First-principles data

[rVV10] C₄H₄GaI₃N₂ (No. 2), -1.2% biaxial strain in the (010) plane: V/N = 18.8 Å^3/atom [lab value: unstrained C4H4GaI3N2 (P-1): volume 19.56 Å³/atom (123 K, diffraction)]
[DFT-HSE06] AgCu₂Rh (No. 25): computed VBM–CBM gap = 0.00 eV
[DFT-r2SCAN] Cu₂O₄Zn (No. 88), -2.4% biaxial strain in the (001) plane: V/N = 9.4 Å^3/atom
[PET-MAD-S 1.6 (machine-learned potential)] Na2MgZrSeS3 (Pm): lowest ω_opt(Γ) (< 0 if imaginary) = 91.46 1/cm
[DFT-HSE06] Ag₃IrNiPt₂ (No. 8) (remark: doubtful): V/N = 15.6 Å^3/atom
[PET-MAD-S 1.6 (machine-learned potential)] AgCd₄Cu₃Hf₄Mg₄ (No. 215) (remark: without LO-TO splitting): highest phonon wavenumber at q = 0 (without LO–TO splitting) = 274 1/cm
[HISS] Mn₃YZn₉ (No. 12) (remark: not the ground state): density of states within about 0.4 eV of the Fermi energy = 0.311 states/eV per atom, electron spin polarization in an energy window around EF = -4.31 %, maximum local spin moment = 4.201 μB
[MS2] Hf3NbO8 (P-4m2), -2.25% biaxial strain in the (001) plane, other dimensions held (remark: doubtful: the average over energy may be far from the value at the Fermi level itself, and can even change the other way): density of states within about 0.4 eV of the Fermi energy = 0.328 states/eV per atom
[SevenNet-0 (machine-learned potential)] Ti4Al3 (P6/mmm), +2% uniaxial strain along [11-20]: V/N = 16.8 Å^3/atom
[DFT-HSE06] CdInGaGeN4 (I-4), -2% uniaxial strain along [100]: conduction-band effective mass = 0.15 m0
[DFT-r2SCAN] Co2Au2InSb (P-6m2): magnetic moment = 0.29 μ_B/atom
[DFT-PBEsol] Pd2AuAgSn4 (P-3m1), +1% uniaxial strain along [0001]: V/N = 21.0 Å^3/atom
[DFT-PBEsol] FeIn₅Ru₄ (No. 123), at 2.5 GPa: density of states within about 0.2 eV of the Fermi energy = 1.107 states/eV per atom, electron spin polarization in an energy window around EF = -27.28 %, maximum local spin moment = 2.111 μB
[PBEsol0] Al₂AsIn₄P₃Sb₂ (No. 146), -0.75% biaxial strain in the (10-10) plane: computed direct band gap = 1.114 eV
[DFT (LDA)] VBr3 (C2/m), spins ferromagnetic: magnetic moment = 0.50 μ_B/atom
[DFT-PBEsol] CoPtSi₄Ti₂ (No. 6), on the lattice of CoPtNi2Si4: computed VBM–CBM gap = 0.00 eV
[DFT-PBEsol] CuIn₃RhY₃Zn (No. 190): formation energy = -0.59 eV atom⁻¹
[rVV10] C10H10CuN2S8 (P-1): formation energy = -0.04 eV atom⁻¹
[OFR2] Cr3Te2Se2 (C2/m), spins ferromagnetic: computed VBM–CBM gap = 0.00 eV
[DFT-PBEsol] Si5Ge3Sn2 (Cm), -1.5% uniaxial strain along [001]: strain energy = 2.371 meV/atom, tension-positive uniaxial stress = -2.100 GPa
[DFT-r2SCAN] NbSi₂Ti₃ (No. 63): lattice parameter along the a axis = 4.977 Å, unit cell dimension b = 8.690 Å, unit-cell parameter c = 8.669 Å, D_calc = 5.185 g/cm3, average nearest-neighbor distance = 2.576 Å
[r²SCAN+D3(BJ)] C₁₀H₁₁NTe (No. 2): d_max from C to its first coordination shell = 1.414 Å
[OFR2] Y4TiP5 (I4/m): density of states within about 0.2 eV of the Fermi energy = 0.279 states/eV per atom
[vdW-DF3-opt1] hafnium oxide (No. 61): V/N = 13.0 Å^3/atom [lab value: volume 11.04 Å³/atom (diffraction)]
[DFT-r2SCAN] delta-SnAu (P63/mmc): B0 = 87 GPa
[PBEsol+D3(BJ)] stannite copper zinc germanium sulfide (No. 121), +4.5% shear strain between [001] and [100]: strain energy = 5.546 meV/atom, shear component of the stress tensor = 2.220 GPa
[DFT-PBEsol] KReF6 (Fm-3m): maximum local spin moment = 1.588 μB, Poisson's ratio (Hill) = 0.354
[HSE06+D3(BJ)] bismuthinite (bismuth sulfide), at 6 GPa: computed direct band gap = 1.662 eV [lab value: Bi2S3 (Pnma): smallest direct gap 1.7 eV (electrodeposited film)]
[AM05] Al₅As₅InSb (No. 8), on the lattice of InAl5P5Sb (remark: doubtful): conduction-band effective mass = 0.30 m0
[DFT-HSE06] B3 magnesium telluride, at 1.5 GPa: conduction-band effective mass = 0.18 m0
[DFT-r2SCAN] Pd₇V (No. 139), +1% biaxial strain in the (110) plane: relative change in the (110) interplanar spacing = -0.810 %
[DFT-r2SCAN] MnRh2SO8 (P2/m): S-site bond length averaged over the 6 nearest neighbours = 1.703 Å